| Formula | Symmetry | Method | Remark | Bulk modulus divided by modulus of rigidity | Longitudinal speed of sound [km s⁻¹] | Sound velocity v_T (shear mode) [km s⁻¹] | Debye sound velocity v_D [km s⁻¹] | Debye characteristic temperature [K] | Theoretical minimum κ_L [W m⁻¹ K⁻¹] | expt. |
|---|---|---|---|---|---|---|---|---|---|---|
| ScTa₄Mn₅ | P4/mmm | r²SCAN | metallic, and in good metals electrons carry most of the heat | 1.67 | 4.92 | 2.84 | 3.15 | 378 | 0.96 | - |
| SrInP | P4/nmm | r2SCAN+rVV10 | metallic, and in good metals electrons carry most of the heat | 1.51 | 4.13 | 2.45 | 2.71 | 264 | 0.54 | - |
| InHfIrO₆ | P4₂nm | r²SCAN | - | 2.51 | 6.15 | 3.14 | 3.51 | 455 | 1.3 | - |
| BiInTa2O8 | P-1 | r²SCAN | - | 2.12 | 5.21 | 2.80 | 3.13 | 399 | 1.1 | - |
| Sc4PtIn12 | Im-3m | r²SCAN | metallic, and in good metals electrons carry most of the heat | 2.36 | 3.88 | 2.02 | 2.26 | 237 | 0.55 | - |
| La₈As₃Te₄Se | R3̄m | r2SCAN+rVV10 | metallic, and in good metals electrons carry most of the heat | 1.82 | 4.22 | 2.38 | 2.64 | 249 | 0.50 | - |
| Sr₂Pt₃ZnAl₄ | P4̄m2 | r²SCAN | metallic, and in good metals electrons carry most of the heat | 3.96 | 4.04 | 1.75 | 1.98 | 218 | 0.57 | - |
| Ca₂Sn₃O₈ | P6₃mc | r²SCAN | - | 3.01 | 5.72 | 2.74 | 3.08 | 379 | 1.1 | - |
| Rb₂Te | P6₃/mmc | r2SCAN+rVV10 | - | 2.02 | 2.59 | 1.41 | 1.58 | 136 | 0.25 | - |
| La₂Ir₂Al₃ | C2/m | r²SCAN | metallic, and in good metals electrons carry most of the heat | 2.47 | 4.36 | 2.24 | 2.51 | 271 | 0.65 | - |
| Sc5ZrN4 | C2/m | r²SCAN | metallic, and in good metals electrons carry most of the heat | 1.39 | 8.21 | 4.98 | 5.50 | 677 | 1.7 | - |
| MnRhSb6 | C2/m | r2SCAN+rVV10 | metallic, and in good metals electrons carry most of the heat | 1.51 | 4.19 | 2.49 | 2.75 | 278 | 0.59 | - |
| Ti₈InSb₂ | C2/m | r²SCAN | metallic, and in good metals electrons carry most of the heat | 2.26 | 5.23 | 2.76 | 3.08 | 346 | 0.85 | - |
| PtAg3Zn4 | P4/mmm | r²SCAN | metallic, and in good metals electrons carry most of the heat | 3.57 | 3.93 | 1.77 | 2.00 | 240 | 0.68 | - |
| Zn₂MnS₃ | Cc | r²SCAN | - | 2.57 | 5.33 | 2.69 | 3.02 | 330 | 0.80 | - |
| Na2ZrGe2O7 | P-1 | r²SCAN | - | 2.13 | 5.66 | 3.04 | 3.40 | 425 | 1.2 | - |
| Ca₆MnO₈ | Fm3̄m | r2SCAN+U | - | 1.52 | 8.00 | 4.74 | 5.25 | 652 | 1.7 | - |
| UB₂ | P6/mmm | r²SCAN | metallic, and in good metals electrons carry most of the heat | 0.96 | 6.16 | 4.07 | 4.45 | 594 | 1.6 | Debye temperature 490.4 K (polycrystal, from elastic constants, resonant ultrasound) |
| Cu₂CdSiTe₂S₂ | C2 | r²SCAN | - | 2.44 | 4.38 | 2.26 | 2.53 | 264 | 0.61 | - |
| Sc₆FeRh₅ | Immm | r²SCAN | metallic, and in good metals electrons carry most of the heat | 2.13 | 5.66 | 3.04 | 3.39 | 399 | 1.0 | - |
| IrB3 | P63/mmc | r²SCAN | metallic, and in good metals electrons carry most of the heat | 2.20 | 6.62 | 3.53 | 3.94 | 574 | 1.8 | - |
| C8H8Br4 | P21/c | r2SCAN+rVV10 | - | 1.60 | 2.91 | 1.70 | 1.89 | 239 | 0.64 | - |
| Cs₆InAs₃ | P2₁/m | r2SCAN+rVV10 | - | 1.79 | 2.51 | 1.42 | 1.58 | 139 | 0.26 | - |
| Sr₂RhIrIn₄ | Amm2 | r²SCAN | metallic, and in good metals electrons carry most of the heat | 2.12 | 3.46 | 1.86 | 2.08 | 214 | 0.48 | - |
| Ni₂O(BO₃) | Pnma | r2SCAN+U | - | 2.27 | 7.36 | 3.88 | 4.34 | 619 | 1.9 | - |
| Hf₂TiAs₃ | P3̄m1 | r²SCAN | metallic, and in good metals electrons carry most of the heat | 1.65 | 4.79 | 2.78 | 3.08 | 343 | 0.81 | - |
| CuIn₄ | P4/mmm | r²SCAN | metallic, and in good metals electrons carry most of the heat | 2.99 | 3.28 | 1.58 | 1.77 | 183 | 0.43 | - |
| ZrAu₂Zn₆ | C2/m | r²SCAN | metallic, and in good metals electrons carry most of the heat | 3.02 | 3.77 | 1.81 | 2.03 | 241 | 0.65 | - |
| Ti₄Mn₃Ru | P4/mmm | r²SCAN | metallic, and in good metals electrons carry most of the heat | 1.61 | 5.66 | 3.30 | 3.66 | 452 | 1.2 | - |
| La₃CuIn₃Ge₂ | P6̄2m | r²SCAN | metallic, and in good metals electrons carry most of the heat | 2.00 | 3.94 | 2.16 | 2.41 | 245 | 0.54 | - |
| Sn₂(PO₄)Cl | Ama2 | r²SCAN | - | 1.69 | 3.79 | 2.18 | 2.42 | 276 | 0.66 | - |
| Mg₂TaPt₉ | P4/mmm | r²SCAN | metallic, and in good metals electrons carry most of the heat | 2.26 | 4.47 | 2.36 | 2.64 | 316 | 0.83 | - |